Calculated properties

1. PtAl2, (110) film, about 8 Å thick, with Ni for the outermost Al: DFT (PBEsol) work function 5.03 eV
2. TaW2S6, freestanding sheet: r2SCAN meta-GGA work function 5.96 eV
3. AgCu2Sn (space group No. 187), (11-20) surface, film thickness 4.1 Å: DFT-LDA (remark: doubtful) work function 4.67 eV
4. L12 Zr3Al, (111) surface, film thickness 5.1 Å: r2SCAN meta-GGA work function 4.05 eV
5. RhSi (space group No. 14), (001) surface, film thickness 10.2 Å: DFT (PBEsol) work function 4.90 eV
6. 2H-TaS2, freestanding sheet, 4 monolayers: optB88-vdW work function 6.20 eV [experiment: TaS2 (P63/mmc): work function 5.6 eV]
7. Mo3InTe3 (space group P63/m), (0001) surface, 4.6 Å film: DFT-LDA work function 4.82 eV
8. B19 WIr (space group No. 51), (100) surface, film thickness 8.9 Å: DFT (PBEsol) work function 5.13 eV
9. WMo2Si6 (space group No. 21), (001) surface, film thickness 19.7 Å: DFT (PBE) work function 4.13 eV
10. VMoCo2Si2 (space group No. 31), (100) surface, film thickness 7.1 Å: DFT (PBEsol) work function 4.76 eV
11. MnP-type PtSi, (001) surface, film thickness 11.9 Å: DFT (PBEsol) work function 4.77 eV [experiment: PtSi (Pnma): work function 4.97 eV]
12. CrSb2 (space group No. 58), (010) surface, film thickness 13.8 Å: r2SCAN meta-GGA (remark: not the ground state) work function 4.83 eV
13. CoSi, slab cut parallel to the (110) plane, ~10 Å thick, outermost Co replaced by Ni: DFT (PBE) work function 4.75 eV
14. K2CuAs (space group No. 63), (010) surface, film thickness 15.2 Å: PBE+D3 work function 1.71 eV
15. InSb, (110) film, about 9 Å thick, with N for the outermost Sb: DFT (PBEsol) work function 4.59 eV
16. NbMoN2 (space group No. 187), (11-20) surface, film thickness 4.4 Å: DFT (PBE) work function 3.69 eV